DFT results

At the N12 level, InNi3 (space group P63/mmc) ((11-20) biaxial strain, ε = +1.5%) shows a volume of 13 Å³/atom. At the OFR2 level, AlCoGe (space group P4/nmm) ((110) biaxial strain, ε = -1%) shows a volume of 14 Å³/atom. According to DFT (PBEsol), GaPt2CdBa (space group I-4m2) (remark: doubtful: it relaxed to a cell whose proportions differ from the given one's by over 8%) has a volume of 22 Å³/atom. At the PET-MAD-S 1.6+D3(BJ) (machine-learned potential) level, cubic perovskite ZrBaO3 (-2% strain applied along the [001] axis) shows a volume of 15 Å³/atom. Measurements on unstrained ZrBaO3 (Pm-3m) find a volume of 14.73 Å³/atom (diffraction). According to DFT-LDA, Cs2NaMoF6 (space group Fm-3m) has a volume of 16 Å³/atom. According to HSE06 hybrid DFT, AlTi2N (space group P63/mmc) has a volume of 13 Å³/atom. At the PET-OMat-S (machine-learned potential) level, ZrTiGe2O8 (space group Immm) (at 5 GPa) shows a volume of 11 Å³/atom. According to PET-MAD-S 1.6+D3(BJ) (machine-learned potential), anatase TiO2 (space group I41/amd) (+0.75% strain applied along the [100] axis) has a volume of 11 Å³/atom. Measurements on unstrained TiO2 (I41/amd) find a volume of 11.37 Å³/atom (298 K, diffraction).